DFT results

Crystal, Symmetry, System, measured, Functional, Average volume per atom [Å³/atom]
Hg2SSe, Pmn21, -, -, PET-OMat-S+D3(BJ) (machine-learned potential), 27.7
Gd3Cu8Al, #194, -, -, PBE+U, 16.9
MnFePtNi, #47, +1.5% axial strain in the [001] direction, -, MACE-MPA-0 (machine-learned potential), 13.1
LiNbO3-type lithium tantalate, -, +2.4% (0001) biaxial strain, unstrained LiTaO3 (R3c): volume = 10.56 Å³/atom (diffraction), PBEsol, 10.9
ordered PbSe0.5Te0.5, #166, -, -, PBEsol, 30.7
SiWO5, #107, under 3 GPa pressure, -, PBE, 14.8
InGaBSb3, #8, -, -, PBE, 27.5
tetragonal rutile tin dioxide, -, -, volume = 11.97 Å³/atom (diffraction), LDA, 11.7